Simulation summary

edgarbaileyite (Hg6Si2O7), uniaxial [100] strain of -1.6% by HSE06@PBE => calculated smallest direct gap 2.649 eV
gallium nitride (GaN) by HSE06 => calculated smallest direct gap 3.242 eV [lab value: band gap = 3.5 eV (wurtzite)]